Simulation summary

We ran DFT (PBEsol) on Sc2TaNbO8 (space group P2) and found that its volume is 11.6 Å³ per atom.
We ran DFT (PBEsol) on cubic InOsBa$_2$O$_6$ (space group Fm-3m, #225) (remark: not the ground state) and found that its volume is 13.8 Å³ per atom.
We ran PET-OMat-S+D3(BJ) (machine-learned potential) on orthorhombic ZrTi$_2$Ba$_3$O$_9$ (space group Cmmm, #65) (biaxially strained by -0.8% in the (001) plane) and found that its volume is 13.4 Å³ per atom.
Experimentally, ZnIn2Se4 (I-4) has a volume of 26.60 Å³/atom (diffraction). When ZnIn2Se4 (space group C2) is calculated with PBE+D3(BJ), the volume is 27.0 Å³ per atom.
When orthorhombic TiZrBa$_2$O$_6$ (space group Pmm2, #25) is calculated with DFT (PBE), the volume is 14.3 Å³ per atom.
Experimentally, unstrained IrGe (Pnma) has a volume of 15.37 Å³/atom (diffraction). We ran optB88-vdW on orthorhombic IrGe (space group Pnma, #62) (biaxially strained by +0.5% in the (001) plane) and found that its volume is 16.4 Å³ per atom.
We ran r2SCAN meta-GGA on HfW2MoN4 (space group P-3m1) (+2.4% biaxial strain in the (11-20) plane) and found that its volume is 10.8 Å³ per atom.
We ran MACE-MPA-0 (machine-learned potential) on tetragonal SnHfSr$_2$O$_6$ (space group I4/m, #87) and found that its volume is 13.8 Å³ per atom.
When monoclinic Pt$_4$SiGe$_3$ (space group Pm, #6) is calculated with r2SCAN meta-GGA, the volume is 16.1 Å³ per atom.
We ran MACE-MPA-0 (machine-learned potential) on rhombohedral Al$_2$PAs (space group R3m, #160) and found that its volume is 21.9 Å³ per atom.
Measurements on BN (P63/mmc) find a volume of 9.04 Å³/atom (diffraction). When h-BN (space group P63/mmc) is calculated with optB88-vdW, the volume is 9.1 Å³ per atom.
When hexagonal TlScS$_2$ (space group P6$_3$/mmc, #194) (biaxially strained by +2.4% in the (10-10) plane) is calculated with PET-OMat-S (machine-learned potential), the volume is 24.3 Å³ per atom.
When rhombohedral Si$_2$CGe (space group R3m, #160) is calculated with DFT (PBE), the volume is 15.3 Å³ per atom.
When orthorhombic AlGa$_2$InSb$_4$ (space group Pmm2, #25) (uniaxial strain ∥ [100]: -1%) is calculated with DFT (PBEsol), the volume is 30.0 Å³ per atom.
When Tb4Co3Ga16 (space group P4/mmm) is calculated with DFT (PBE), the volume is 17.7 Å³ per atom.
Measurements on unstrained Si3N4 (P31c) find a volume of 10.49 Å³/atom (diffraction). When α-Si3N4 (space group P31c) (+2.4% uniaxial strain along [0001]) is calculated with GFN1-xTB (tight binding), the volume is 11.6 Å³ per atom.
We ran r2SCAN meta-GGA on orthorhombic Mo$_2$W$_2$Nb$_3$ (space group Fmm2, #42) (biaxially strained by +2.25% in the (001) plane) and found that its volume is 17.0 Å³ per atom.
We ran DFT (PBEsol) on monoclinic SnCdAu$_{10}$ (space group C2, #5) (biaxially strained by +0.75% in the (001) plane) and found that its volume is 17.9 Å³ per atom.
As measured, MgTiO3 (R-3) has a volume of 10.25 Å³/atom (diffraction). We ran DFT-LDA on geikielite (magnesium titanium trioxide) (space group R-3, #148) and found that its volume is 9.9 Å³ per atom.
When ZrVSi2 (space group Pmc21) is calculated with MACE-MPA-0 (machine-learned potential), the volume is 15.8 Å³ per atom.
Experiment gives AlTaO4 (C2/m) a volume of 11.73 Å³/atom (diffraction). When monoclinic aluminum orthotantalate (space group Cm, #8) (ordered Cm structure with 50% unlike-atom pairs) is calculated with PET-MAD-S 1.6 (machine-learned potential), the volume is 12.7 Å³ per atom.
Experiment gives LiZn (Fd-3m) at ambient pressure a volume of 15.14 Å³/atom (diffraction). We ran PET-OMat-S (machine-learned potential) on LiZn (space group R-3m) (at 3 GPa) and found that its volume is 14.2 Å³ per atom.
When La2ScYO6 (space group P4/mmm) is calculated with DFT (PBE), the volume is 14.8 Å³ per atom.
When orthorhombic Zr$_3$HfO$_8$ (space group Pmm2, #25) is calculated with SevenNet-0 (machine-learned potential), the volume is 11.6 Å³ per atom.